Sr3EuCl8 in I4/mmm; r2SCAN+rVV10; shear modulus of elasticity: 15.8 GPa; Young's modulus of elasticity: 42.0 GPa; ν: 0.33; ρ_calc: 3.47 g/cm^3; bulk modulus: 40.2 GPa; universal anisotropic index: 1.3
SnMoO2 in P2/c; r2SCAN+U; shear modulus of elasticity: 39.9 GPa; Young's modulus of elasticity: 108 GPa; ν: 0.36; ρ_calc: 6.75 g/cm^3; bulk modulus: 121 GPa; universal anisotropic index: 1.0
Sc5ZrAl3 in P63/mcm; r2SCAN meta-GGA; shear modulus of elasticity: 51.8 GPa; Young's modulus of elasticity: 127 GPa; ν: 0.23; ρ_calc: 3.46 g/cm^3; bulk modulus: 77.4 GPa; universal anisotropic index: 0.17
Mn2GeSe4 in I-42m; r2SCAN+rVV10; shear modulus of elasticity: 13.5 GPa; Young's modulus of elasticity: 35.6 GPa; ν: 0.32; ρ_calc: 4.62 g/cm^3; bulk modulus: 30.7 GPa; universal anisotropic index: 2.2; vs measured: Mn2GeSe4 (orthorhombic): density = 5.062 g/cm³ (X-ray density from lattice parameters)
C24H30B2N2O2 in P-1; r2SCAN+rVV10; shear modulus of elasticity: 5.7 GPa; Young's modulus of elasticity: 14.7 GPa; ν: 0.30; ρ_calc: 1.35 g/cm^3; bulk modulus: 12.0 GPa; universal anisotropic index: 1.6
Ca2CrPt7P3 in I-4m2; r2SCAN meta-GGA; shear modulus of elasticity: 58.0 GPa; Young's modulus of elasticity: 156 GPa; ν: 0.34; ρ_calc: 12.1 g/cm^3; bulk modulus: 165 GPa; universal anisotropic index: 0.02
CuMnIn2Se4 in I-42m; r2SCAN+rVV10; shear modulus of elasticity: 7.9 GPa; Young's modulus of elasticity: 22.4 GPa; ν: 0.42; ρ_calc: 5.27 g/cm^3; bulk modulus: 48.4 GPa; universal anisotropic index: 0.88
Ba4Bi2O in P21/m; r2SCAN+rVV10; shear modulus of elasticity: 14.3 GPa; Young's modulus of elasticity: 35.5 GPa; ν: 0.24; ρ_calc: 5.99 g/cm^3; bulk modulus: 20.8 GPa; universal anisotropic index: 1.8
CaMoO3 in C2/c; r2SCAN+U; shear modulus of elasticity: 73.2 GPa; Young's modulus of elasticity: 193 GPa; ν: 0.32; ρ_calc: 5.02 g/cm^3; bulk modulus: 172 GPa; universal anisotropic index: 0.69; vs measured: CaMoO3 (perovskite type, Pnma): density = 5.171 g/cm³ (X-ray cell volume)
MnIr2Ga4 in R-3m; r2SCAN meta-GGA; shear modulus of elasticity: 56.8 GPa; Young's modulus of elasticity: 153 GPa; ν: 0.34; ρ_calc: 11.3 g/cm^3; bulk modulus: 164 GPa; universal anisotropic index: 0.58
ceria (CeO2) in Fm-3m; r2SCAN meta-GGA; shear modulus of elasticity: 78.2 GPa; Young's modulus of elasticity: 206 GPa; ν: 0.32; ρ_calc: 7.11 g/cm^3; bulk modulus: 192 GPa; universal anisotropic index: 0.92; vs measured: shear modulus = 82.7 GPa (cubic fluorite, ceramic, ultrasonic shear sound speed and XRD density), Young's modulus = 249 GPa (fluorite, polycrystal, 298 K), Poisson's ratio = 0.311 (cubic), density = 7.26 g/cm³, bulk modulus = 220 GPa (fluorite)
NbAu4Zn3 in P4/mmm; r2SCAN meta-GGA; shear modulus of elasticity: 35.9 GPa; Young's modulus of elasticity: 99.6 GPa; ν: 0.39; ρ_calc: 13.9 g/cm^3; bulk modulus: 148 GPa; universal anisotropic index: 1.9
Ba3Rh2In4 in C2/m; r2SCAN meta-GGA; shear modulus of elasticity: 13.4 GPa; Young's modulus of elasticity: 35.8 GPa; ν: 0.34; ρ_calc: 6.67 g/cm^3; bulk modulus: 35.5 GPa; universal anisotropic index: 1.0
Sn4SbTeSe2 in P2/m; r2SCAN+rVV10; shear modulus of elasticity: 24.0 GPa; Young's modulus of elasticity: 62.7 GPa; ν: 0.31; ρ_calc: 6.51 g/cm^3; bulk modulus: 54.3 GPa; universal anisotropic index: 1.7
Sr2Ca4Bi3O2 in I4/mmm; r2SCAN+rVV10; shear modulus of elasticity: 21.6 GPa; Young's modulus of elasticity: 56.2 GPa; ν: 0.30; ρ_calc: 5.53 g/cm^3; bulk modulus: 47.0 GPa; universal anisotropic index: 2.7
Hf2Ti3Bi2 in C2/m; r2SCAN meta-GGA; shear modulus of elasticity: 49.3 GPa; Young's modulus of elasticity: 126 GPa; ν: 0.28; ρ_calc: 10.2 g/cm^3; bulk modulus: 95.5 GPa; universal anisotropic index: 1.1
Sc8P3NS3 in R-3m; r2SCAN meta-GGA; shear modulus of elasticity: 68.1 GPa; Young's modulus of elasticity: 165 GPa; ν: 0.21; ρ_calc: 3.38 g/cm^3; bulk modulus: 96.3 GPa; universal anisotropic index: 0.37
NbRh5Zn4 in P4/mmm; r2SCAN meta-GGA; shear modulus of elasticity: 53.7 GPa; Young's modulus of elasticity: 147 GPa; ν: 0.37; ρ_calc: 10.4 g/cm^3; bulk modulus: 186 GPa; universal anisotropic index: 3.4
ScZr3 in Imm2; r2SCAN meta-GGA; shear modulus of elasticity: 47.1 GPa; Young's modulus of elasticity: 119 GPa; ν: 0.26; ρ_calc: 5.60 g/cm^3; bulk modulus: 84.4 GPa; universal anisotropic index: 0.04
Ir5Al6 in Immm; r2SCAN meta-GGA; shear modulus of elasticity: 114 GPa; Young's modulus of elasticity: 291 GPa; ν: 0.27; ρ_calc: 11.9 g/cm^3; bulk modulus: 215 GPa; universal anisotropic index: 0.10
Y3Mg7Ru in P63/mmc; r2SCAN meta-GGA; shear modulus of elasticity: 25.0 GPa; Young's modulus of elasticity: 63.1 GPa; ν: 0.26; ρ_calc: 3.27 g/cm^3; bulk modulus: 44.0 GPa; universal anisotropic index: 0.08
Mg3HfZn4 in I4/mmm; r2SCAN meta-GGA; shear modulus of elasticity: 37.1 GPa; Young's modulus of elasticity: 94.6 GPa; ν: 0.27; ρ_calc: 6.15 g/cm^3; bulk modulus: 69.5 GPa; universal anisotropic index: 2.8
YRh2Si2 in P4/nmm; r2SCAN meta-GGA; shear modulus of elasticity: 59.3 GPa; Young's modulus of elasticity: 159 GPa; ν: 0.34; ρ_calc: 7.11 g/cm^3; bulk modulus: 168 GPa; universal anisotropic index: 0.02
SrAu6In4 in P-6; r2SCAN meta-GGA; shear modulus of elasticity: 17.0 GPa; Young's modulus of elasticity: 47.3 GPa; ν: 0.39; ρ_calc: 11.8 g/cm^3; bulk modulus: 70.9 GPa; universal anisotropic index: 0.62
Cd2(AsO4)F in C2/c; r2SCAN meta-GGA; shear modulus of elasticity: 31.2 GPa; Young's modulus of elasticity: 84.2 GPa; ν: 0.35; ρ_calc: 5.59 g/cm^3; bulk modulus: 93.4 GPa; universal anisotropic index: 0.40
ScHfNi2 in Fm-3m; r2SCAN meta-GGA; shear modulus of elasticity: 51.7 GPa; Young's modulus of elasticity: 138 GPa; ν: 0.34; ρ_calc: 9.03 g/cm^3; bulk modulus: 141 GPa; universal anisotropic index: 0.00
Ta4ZnC3 in P63/mmc; r2SCAN meta-GGA; shear modulus of elasticity: 168 GPa; Young's modulus of elasticity: 410 GPa; ν: 0.22; ρ_calc: 13.5 g/cm^3; bulk modulus: 242 GPa; universal anisotropic index: 0.08
SrMgPt2In in I-4m2; r2SCAN meta-GGA; shear modulus of elasticity: 26.5 GPa; Young's modulus of elasticity: 72.0 GPa; ν: 0.36; ρ_calc: 9.20 g/cm^3; bulk modulus: 84.0 GPa; universal anisotropic index: 0.11
Ti6FeS2 in P-62m; r2SCAN meta-GGA; shear modulus of elasticity: 84.0 GPa; Young's modulus of elasticity: 211 GPa; ν: 0.26; ρ_calc: 5.21 g/cm^3; bulk modulus: 146 GPa; universal anisotropic index: 0.13
ZrPtCuSi2 in I-4m2; r2SCAN meta-GGA; shear modulus of elasticity: 79.8 GPa; Young's modulus of elasticity: 208 GPa; ν: 0.31; ρ_calc: 8.91 g/cm^3; bulk modulus: 177 GPa; universal anisotropic index: 0.11
Ba2LaCu5S6 in C2/m; r2SCAN meta-GGA; shear modulus of elasticity: 30.6 GPa; Young's modulus of elasticity: 77.9 GPa; ν: 0.27; ρ_calc: 5.25 g/cm^3; bulk modulus: 56.2 GPa; universal anisotropic index: 0.60
Zr2Ni2Zn3 in C2/m; r2SCAN meta-GGA; shear modulus of elasticity: 57.4 GPa; Young's modulus of elasticity: 151 GPa; ν: 0.32; ρ_calc: 7.75 g/cm^3; bulk modulus: 136 GPa; universal anisotropic index: 0.52